Simulation summary

Crystal  Symmetry  Case  experiment  Method  Remark  Result
GeMg2O6Si  Cm  -  -  revPBE  doubtful  reciprocal of the direction-averaged inverse hole effective mass 2.671 mₑ
SnTe4Ti  P3m1  -  -  PBE+D3(BJ)  -  DOS near E_F (about ±0.4 eV) 0.589 states/eV per atom
3R-molybdenum diselenide  R3m  Cl atom occupying a Se lattice site (site 1 of 2), biaxial ε_∥ = -0.75% on (0001), 7.14% Cl  -  PBE+D3(BJ)  -  unit cell dimension a 3.259 angstrom; c lattice constant 19.04 angstrom; mean dopant-site bond length (CN = 3) 2.478 angstrom; volume change per atom -0.209 %
B2NP  R3m  (11-20) face, film 4.3 angstroms in thickness  -  DFT (PBEsol)  -  specific surface energy 1.1 J/m²
CaPd2Ge2  I4/mmm  Si substituting for Ge, under -1.5% of biaxial strain in the (001) plane (on the ordered crystal's own axes), 1 in 10  -  PET-OMat-S (machine-learned potential)  -  substitution energy E_sub -0.2 eV
OsSbSe  P21/c  -  -  HSE06 hybrid DFT  -  calculated E_gap 1.8 eV
CdHgSeTe  R3m  -  -  DFT (PBE)  -  calculated E_gap 0.0 eV
Mo4S6SeTe  -  ultrathin sheet  -  DFT (PBEsol)  doubtful  IP 6.0 eV
AlCuNi  P3m1  (11-20) face, film 5.4 angstroms in thickness  -  DFT (PBE)  -  workfunction 4.2 eV
Bi2Te3  R-3m  -  band gap = 0.15 eV (tellurobismuthite)  HSEsol  -  calculated E_gap 0.5 eV
CoGePtSi  P4mm  (110) face, film 7.0 angstroms in thickness  -  vdW-DF-C09  -  calculated E_gap 0.0 eV
pyrite iron disulfide  -  neutral Fe-on-S antisite defect, 24-site supercell  -  r2SCAN meta-GGA  -  net spin magnetization integrated over the cell 2 μ_B; largest atomic spin magnetic moment 2.491 μ_B
Al3Cu  R-3m  (11-20) face, film 4.3 angstroms in thickness  -  EAM (force field)  -  specific surface energy 1.2 J/m²
CoGa5Y  P4/mmm  neutral Co-site vacancy, 28-site supercell  -  DFT (PBE)  -  mean outward displacement of first-shell atoms from the defect site -0.049 angstrom; maximum host-atom displacement 0.052 angstrom
HfO2 (hafnium oxide)  Pca21  (010) face, film 10.0 angstroms in thickness  -  DFT (PBEsol)  -  specific surface energy 2.0 J/m²
Sb2SeTe2  R3m  ultrathin sheet, 3 layers thick  bulk Sb2SeTe2 (R-3m): band gap = 0.34 eV (296 K, optical transmission)  HSE03  -  calculated minimum direct energy gap 0.297 eV
LiNbO3-type ZnGeO3  R3c  (11-20) surface, 7.6 Å film  -  DFT (PBE)  -  mean nearest-neighbor separation 1.843 angstrom; extent of the slab's atomic coordinates along the surface normal 7.312 angstrom; separation of the closest pair of atoms 1.739 angstrom
CGaMo2 MAX phase  P63/mmc  N atom occupying a C lattice site, 25% N-doped  -  DFT (PBEsol)  -  DOS near E_F (about ±0.4 eV) 0.608 states/eV per atom
Ga5AlN3As3  Pm  -  -  HSE03  -  calculated E_gap 0.0 eV
Al3Co2Ga3Pt2  Pm  -  -  DFT-LDA  -  formation enthalpy -0.6 eV atom⁻¹
karrooite (MgTi2O5)  Cmcm  (001) surface, 15.0 Å film  -  DFT (PBEsol)  -  electron affinity χ 3.9 eV
GeSiW  I4mm  (110) face, film 11.6 angstroms in thickness  -  r2SCAN+D3(BJ)-ATM  -  specific surface energy 2.4 J/m²
ordered Mg0.5Zn0.5O  P3m1  neutral Zn-on-Mg antisite defect (site 2 of 2), 32-site supercell  -  DFT (PBEsol)  -  mean outward displacement of first-shell atoms from the defect site 0.014 angstrom; maximum host-atom displacement 0.040 angstrom
CaCl2 (calcium chloride)  -  (111)-oriented film, approximately 8 Å thick, with Br on the outermost Cl sites  -  DFT (PBEsol)  -  mean nearest-neighbor separation 2.896 angstrom; vertical height h between the lowest and highest atoms 6.412 angstrom; distance from a substituted site to the nearest host atom in the film 3.009 angstrom